orthorhombic LaGeN2F (Cmcm); DFT-LDA (remark: doubtful: it includes the strain energy of another functional's geometry); formation enthalpy: -1.34 eV atom⁻¹
Ag2ZrP2 (P-3m1); r2SCAN meta-GGA; formation enthalpy: -0.51 eV atom⁻¹
tetragonal Ca2IrH5 (I4mm); r2SCAN+rVV10 (remark: doubtful: it includes the strain energy of another functional's geometry); formation enthalpy: -0.73 eV atom⁻¹
luzonite-type InGa3P4; DFT (PBEsol); formation enthalpy: -0.33 eV atom⁻¹
tetragonal Cu5InTe (P4/mmm); r2SCAN+rVV10; formation enthalpy: 0.07 eV atom⁻¹
rhombohedral MgLu2CoO6 (R-3); DFT (PBEsol); formation enthalpy: -2.59 eV atom⁻¹
BaNiS3 (P63/mmc); LAK (remark: doubtful: it includes the strain energy of another functional's geometry); formation enthalpy: -1.12 eV atom⁻¹
Os3RuSe8 (R-3); PET-OMAD-S (machine-learned potential); formation enthalpy: -0.31 eV atom⁻¹
Mg2BeZn3Te6 (P3m1); PET-OMat-S (machine-learned potential); formation enthalpy: -0.55 eV atom⁻¹
L12 Pt3Ga; DFT (PBEsol); formation enthalpy: -0.46 eV atom⁻¹; vs lab value: formation enthalpy -165 kJ/mol (powder, direct synthesis calorimetry at 1373 K)
rhombohedral Ta2V3Fe (R-3m); HSE06 hybrid DFT; formation enthalpy: -0.04 eV atom⁻¹
rhombohedral Li5H4F (R-3m); HSE06 hybrid DFT (remark: doubtful: it includes the strain energy of another functional's geometry); formation enthalpy: -0.97 eV atom⁻¹
tetragonal Ta2Nb4Mo3W3 (I4/mmm); AM05; formation enthalpy: -0.09 eV atom⁻¹
rhombohedral Sc2BiSe (R-3m); DFT (PBEsol); formation enthalpy: -1.19 eV atom⁻¹
orthorhombic TiWGe4 (F222); r2SCAN+SOC; formation enthalpy: -0.08 eV atom⁻¹
cubic K2TaRuO6 (Fm-3m); SevenNet-0 (machine-learned potential) (remark: not the ground state); formation enthalpy: -1.95 eV atom⁻¹
tetragonal MgPt4AgSb (P4/mmm); HSE06 hybrid DFT; formation enthalpy: -0.55 eV atom⁻¹
hexagonal YAgZn (P-6m2); DFT (PBEsol); formation enthalpy: -0.35 eV atom⁻¹
Y2Cu2Sn (Cmmm); DFT-LDA; formation enthalpy: -0.53 eV atom⁻¹
monoclinic YScLu4Ta2O14 (C2/m); r2SCAN+D3(BJ) (remark: doubtful: it includes the strain energy of another functional's geometry); formation enthalpy: -3.68 eV atom⁻¹
cubic Mo6GaSi (Pm-3); PET-MAD-S 1.6 (machine-learned potential); formation enthalpy: -0.25 eV atom⁻¹
orthorhombic YTi3 (Cmcm); PET-OMat-S (machine-learned potential); formation enthalpy: 0.21 eV atom⁻¹
monoclinic Ga2AlAsS3 (Cm); HSE06 hybrid DFT; formation enthalpy: -0.79 eV atom⁻¹
orthorhombic Hg3S2Se (Imm2); vdW-DF3-opt1; formation enthalpy: -0.21 eV atom⁻¹